Calculations on monoclinic tin(II) phosphite (No. 9) with r2SCAN yield a density of 3.66 g/cm³, an energy above competing phases of 1 meV/atom and a cohesive energy of 4.55 eV/atom.

Calculations on monoclinic Ba2CsO6Re (No. 14) with HSE06 yield a calculated band gap of 3.49 eV.

With r2SCAN, we obtain for rhombohedral AlAs2Ir2KPt2Zr2 (No. 166) a volume of 19.7 Å³ per atom.

Calculations on tetragonal Be2GeP4Si (No. 82) with HSE06 with spin-orbit coupling where it matters, averaged at 300 K, over all directions yield a mean hole mass in HSE06 of 0.45 mₑ.

With r2SCANh, we obtain for Te2O5 (P21) a formation energy of -0.98 eV per atom.

With r2SCAN, we obtain for rhombohedral Bi8C8PtZr12 (No. 166) a density of 8.87 g/cm³, an energy above competing phases of 62 meV/atom, a cohesive energy of 6.01 eV/atom and a states at Fermi level of 0.30 per eV per atom.

With HSE06, we obtain for monoclinic AlNi10V3 (No. 12) a calculated band gap of 0.00 eV.

Calculations on hexagonal Ga2N2Ta3 (No. 187) with r2SCAN yield a volume of 13.6 Å³ per atom.

With r2SCAN, we obtain for a (103) slab of tetragonal O6SbTaZn (No. 102) a surface energy of 1.42 J/m².

Calculations on a (010) slab of orthorhombic rubidium tin bromide (No. 62) (against: TiO2) with r2SCAN+rVV10 yield a semilocal ionisation energy of 4.40 eV and a semilocal electron affinity of 3.17 eV.

With r2SCAN, we obtain for rhombohedral Ta3Au2C2H2 (No. 166) a volume of 11.5 Å³ per atom.

Calculations on tetragonal lithium thiogallate (No. 122) with r2SCAN yield a bulk modulus of 48 GPa.

With r2SCAN, we obtain for NASICON-type NaO12P3Sn2 (No. 148) a calculated band gap of 4.59 eV.

Calculations on H(i) in orthorhombic B6LiSi (No. 64) with the study of a defect (r2SCAN+rVV10, against HSE06's band edges) yield a defect's formation energy in mid-gap, under the growth that favours it of 1.82 eV.

With r2SCAN, we obtain for a (01-12) slab of rhombohedral CN4Ta5 (No. 166) a surface energy of 2.84 J/m².

Calculations on a (0001) slab of rhombohedral calcium hafnate (No. 148) with the study of adsorption in HSE06+D4 (starting from r2SCAN's structures) yield an adsorption energy of F by HSE06+D4 of 1.69 eV.

With HSE06, we obtain for trigonal Li6S2Te (No. 151) a formation energy of -1.33 eV per atom.

With r2SCAN, we obtain for Tm8Ru3Pt21 (Fm-3m) (remark: 4f moments left out; the magnetic order is undecided) a largest atomic moment of 0.39 μB, a magnetisation of 0.03 T, a size of the spin polarisation at Fermi level of 2 % and a lead of parallel spins over the best other order of 0.0 meV per magnetic atom.

Calculations on tetragonal CoGaNb4 (No. 124) with r2SCAN yield a density of 8.48 g/cm³, an energy above competing phases of 32 meV/atom, a cohesive energy of 5.75 eV/atom and a states at Fermi level of 0.85 per eV per atom.

With r2SCAN+rVV10, we obtain for orthorhombic CuKS (No. 62) a bulk modulus of 20 GPa.

With r2SCAN+U, we obtain for triclinic Al4GeNiO9 (No. 2) a bulk modulus of 244 GPa.

With r2SCAN+rVV10, we obtain for orthorhombic FGa2HP2 (No. 31) a formation energy of -0.87 eV per atom.

With r2SCAN, we obtain for the (001) surface of Mo3Ge2Si4 (Immm) a surface energy of 2.07 J/m².

Calculations on L12 Pt3Zn with r2SCAN yield a volume of 14.8 Å³ per atom. Experiment gives Pt3Zn (Pm-3m) a volume of 14.75 Å³/atom (diffraction).

With G0W0@r2SCAN (with r2SCAN's spin-orbit coupling added), we obtain for spinel Al2HgS4 a calculated least direct gap by G0W0 with spin-orbit coupling of 2.71 eV and a calculated excess of the least direct gap over the band gap by G0W0 with spin-orbit coupling of 0.00 eV.

With r2SCAN, we obtain for a (1-12) slab of triclinic BiCaO6SrY (No. 2) a surface energy of 1.18 J/m².

Calculations on Zr25O30SeS19 (C2) with HSE06 yield a calculated band gap of 1.76 eV.

Calculations on ScTaC2 (Pnma) with r2SCAN yield a density of 8.30 g/cm³, an energy above competing phases of 242 meV/atom, a cohesive energy of 7.37 eV/atom and a states at Fermi level of 0.23 per eV per atom.

Calculations on Sc2TaC2N (P-3m1) with r2SCAN yield a formation energy of -1.27 eV per atom.

Calculations on tetragonal Al2Ca3Hf2O12Si (No. 98) (site: Ca2) with PBEsol ΔSCF, scaled to measurement yield an estimated energy of Ce³⁺'s lowest 4f-5d absorption of 2.99 eV.

Calculations on Na2Si2O5 (I4/m) with r2SCAN yield a net magnetic moment of 0.00 μB per atom.

With r2SCAN, we obtain for orthorhombic HfPV (No. 62) a bulk modulus of 195 GPa.